{"compound": "Pt5PbGe", "space_group": "#129", "method": "r2SCAN", "crystallographic density Dx [g/cm3]": 17.56, "formation energy with respect to competing phases [meV per atom]": 70, "atomisation energy per atom [eV atom⁻¹]": 5.22, "DOS at the Fermi level [per eV per atom]": 0.50}
{"compound": "CuAu-ordered CuInS2", "space_group": "#115", "method": "r²SCAN, Reuss's bound at 300 K", "BR (300 K, r2SCAN) [GPa]": 71, "lab value": "CuInS2 (I-42d): bulk modulus 75 GPa"}
{"compound": "Cs3Bi2Br9", "space_group": "#164", "method": "r²SCAN+rVV10", "formation energy from the elements [eV atom⁻¹]": -1.4}
{"compound": "Ca2AgTcO6", "space_group": "#14", "method": "r2SCAN", "formation energy from the elements [eV atom⁻¹]": -2.0}
{"compound": "K2Mg2Si2O7", "space_group": "#162", "method": "r²SCAN+rVV10", "V/N [Å3/atom]": 11}
{"compound": "AlTaO4", "space_group": "#109", "method": "r2SCAN", "average LO phonon energy [meV]": 83}
{"compound": "ZnCN2", "space_group": "I-4m2", "method": "HSE06, of the electrons alone, at long wavelengths", "birefringence": 0.570, "refractive index": 1.814}
{"compound": "Ac2Rh3Zn", "space_group": "#166", "method": "linear response in PBEsol", "λe-ph": 0.42}
{"compound": "Cs6Ge3Br2Cl10", "space_group": "#8", "method": "r²SCAN+rVV10", "formation energy from the elements [eV atom⁻¹]": -1.7}
{"compound": "Ag2CuAsS4", "space_group": "#82", "method": "r2SCAN", "net spin moment [μ_B/atom]": 0.0}
{"compound": "NaPO3NH3", "space_group": "#173", "method": "r2SCAN", "net spin moment [μ_B/atom]": 0.0}
{"compound": "TlCu4Se3", "space_group": "#123", "method": "r2SCAN", "calculated energy gap [eV]": 0.0}